DFT results

* nickel monosilicide (Pmmn), neutral Si vacancy (V(Si)), 32-atom cell, Si-rich: r2SCAN ΔEf 1.10 eV
* AuCuAl4 (I422), neutral Al-on-Cu antisite, 24-atom cell, from the pure elements: PBEsol ΔEf 0.48 eV
* Sr2LaRuO6 (R-3), Sc-on-La substitution (Sc(La)), 1 in 4: r2SCAN+D3(BJ) (remark: not the ground state; doubtful) total spin magnetic moment of the cell 12 μ_B
* BaAg2Se2 (I4/mmm), neutral H interstitial (H(i)), 25-atom cell, from the pure elements: PET-OMAD-S (machine-learned potential) ΔEf 1.21 eV
* MgHgZnS3(11-20) slab (P3m1), 7.9 Å film: RPBE+U (remark: doubtful: it includes the strain energy of another functional's geometry) specific surface energy 0.21 J/m2
* FeNi4(1 0 0) slab (C2/m), 10.8 Å film: PBE ⟨dNN⟩ 2.447 Å, height difference between the highest and lowest nuclei in the film 9.850 Å, minimum nearest-neighbour distance 2.411 Å
* HfZr3O8 (C2/m): SevenNet-l3i5 (machine-learned potential) average volume per atom 13.2 Å^3/atom
* beta-gallium(III) nitride(1 1 0) slab, 9.7 Å film: HSE06@PBE calculated band-gap energy 2.62 eV; vs measured: bulk GaN (zincblende, F-43m): band gap 3.24 eV (300 K, direct)
* TiRuO4 (P-42_1m): PBE average volume per atom 10.7 Å^3/atom
* MgSnO2 (P21/m), (010) surface, 7.1 Å film: HSE06@PBE EA 2.59 eV
* ScGe2SbSe5 (P3m1): LDA hole effective mass (harmonic mean over directions) 1.119 m_0
* TiMoP2(0 1 0) slab (Imm2), 6.6 Å film: r2SCAN work function φ 4.38 eV
* wurtzite cadmium(II) telluride: PBEsol average volume per atom 34.4 Å^3/atom; vs measured: CdTe (F-43m): volume 34.01 Å³/atom (diffraction)
* Ga4Se3S3 (P1): PBE average volume per atom 24.3 Å^3/atom
* Al6InGeP6As2 (P1), close pair: RPBE (remark: doubtful: it includes the strain energy of another functional's geometry) pair interaction energy E_int (negative values indicate attraction) -0.049 eV
* B20 rhodium monogermanide(0 0 1) slab, 9.7 Å film: r2SCAN work function φ 4.53 eV
* BeZn2S3 (P3m1), (11-20) surface, 3.7 Å film: MACE-MPA-0 (machine-learned potential) specific surface energy 0.33 J/m2
* NbRe3S4Te4 (R3m): PBEsol unit cell dimension a 7.023 Å, c 18.25 Å
* Al3GaO6 (Cm), Cd-on-Al substitution (Cd(Al)) (site 3 of 3), 1 in 12: r2SCAN unit cell dimension a 11.96 Å, b 2.982 Å, c 5.777 Å, ⟨dNN⟩ (dopant site, 4-fold coordination) 2.060 Å, relative change in volume per atom 2.917 %
* altaite (lead(II) telluride): PBE longitudinal sound velocity vl (polycrystalline) 3.009 km/s, shear sound speed (polycrystalline) 1.748 km/s, Debye characteristic temperature from elastic data 176.0 K; vs measured: longitudinal speed of sound 2910 m/s (300 K, ultrasonic pulse-echo), transverse speed of sound 1610 m/s (rock-salt, ultrasonic), Debye temperature 168 K (rocksalt, single crystal, calorimetric, thermal relaxation calorimetry)
* SC16 gallium(III) arsenide(1 1 0) slab, 7.3 Å film: WC (remark: doubtful: the cells may differ in a second way, such as a distortion that only some of them made, so their differences needn't come from the stated change) EA 4.07 eV; vs measured: GaAs (F-43m): electron affinity 4.07 eV (single crystal, (110) face, photoelectric threshold minus gap)
* trisilicon tetranitride, (0001)-oriented film, about 7 Å thick, with P for the outermost N: PBEsol EA 4.30 eV
* CoMg2Zn2O5 (Imm2): PBE ΔHf -1.72 eV per atom
* aluminium nitride, neutral O interstitial (O(i)), 36-atom cell, Al-rich: PBE+D3 (remark: doubtful: it includes the strain energy of another functional's geometry) ΔEf 1.25 eV
* CaZn3O4(0 1 0) slab (Amm2), 7.8 Å film: r2SCAN (remark: doubtful: the cell's symmetry or starting geometry may have kept it from a lower structure) ⟨dNN⟩ 1.921 Å, height difference between the highest and lowest nuclei in the film 6.884 Å, minimum nearest-neighbour distance 1.857 Å
* Pt2GeSi(1 0 0) slab (Pmn2_1), 5.4 Å film: LDA specific surface energy 1.65 J/m2
* Sc3CoC4(0 1 0) slab (Immm), 8.6 Å film: PBE work function φ 4.03 eV
* andalusite (Al2SiO5), Sn-on-Al substitution (Sn(Al)) (6-fold site), 1 in 8: PBEsol (remark: doubtful) total spin magnetic moment of the cell 0.497 μ_B, largest single-site spin moment (m_max) 0.184 μ_B
* NaGeI3 (P2_1/m), nanosheet, 2 layers: optB86b-vdW calculated min. direct gap 2.647 eV
* InGaTe2 (R-3m), (11-20) surface, 6.3 Å film: MS2 (remark: doubtful: it includes the strain energy of another functional's geometry) specific surface energy 0.40 J/m2
* Mo6C5 (C2/m): PBE N(E) within ~0.4 eV of EF 0.588 states/eV per atom
* GaAl3PSb2As (Pm): PBE+D4 CBM effective mass 0.17 m_0